compound & space group & case & method & result & measured \\
\hline
zinc-blende ZnS & F-43m & - & QSGW & least direct gap by QSGW 4.35 eV & band gap 3.68 eV (zinc blende, direct, bulk) \\
chalcopyrite GaAgSe$_{2}$ & I-42d, tetragonal & temperature: 300, doping: 20 & r2SCAN's bands with HSE06's correction to the gap (with spin-orbit coupling) & calculated band gap with spin-orbit coupling, negative for an overlap 1.36 eV & - \\
Ru$_{15}$PbC$_{64}$O$_{64}$ & C2/m, monoclinic & - & HSE & calculated band gap 1.28 eV & - \\
corundum-type Ta$_{2}$Mg$_{4}$O$_{9}$ & - & - & HSE & calculated least direct gap 6.03 eV; calculated band gap with spin-orbit coupling 5.97 eV; density 6.20 g/cm³; energy above competing phases -28 meV/atom & - \\
Au$_{4}$HgGe$_{2}$S$_{7}$ & Cc, monoclinic & - & r²SCAN & volume 23.2 Å³/atom & - \\
TaKO$_{3}$ & Pnma, orthorhombic & - & r²SCAN & energy of formation -2.65 eV/atom & TaKO3 (perovskite, Pm-3m): formation enthalpy -1408 kJ/mol (powder, calorimetry) \\
Au$_{3}$Sr$_{2}$Sb & Fmmm, orthorhombic & - & r²SCAN & density 9.12 g/cm³; energy above competing phases 43 meV/atom; cohesive energy 3.58 eV/atom; states at Fermi level 0.33 per eV per atom & - \\
SrAgHg & Pnma & - & r²SCAN & volume 27.0 Å³/atom & - \\
GeAs$_{2}$ & Pbam, orthorhombic & - & the single-layer tool (HSE06, on r2SCAN+D4's structure) & band gap of a free layer in HSE06 1.87 eV & - \\
Y12Sn4SiS28 & P1 & - & r2SCAN+rVV10 & net moment 0.00 μB/atom & - \\
fcc Re & - & - & r²SCAN & density 20.96 g/cm³; energy above competing phases 61 meV/atom; cohesive energy 7.48 eV/atom; states at Fermi level 0.77 per eV per atom & Re (P63/mmc): density 21.02 g/cm³ (given as specific gravity), cohesive energy 8.03 eV per atom (0 K) \\
Y3Pd4Al7 & C2/m & (112) surface & r2SCAN+rVV10 & work function 4.09 eV & - \\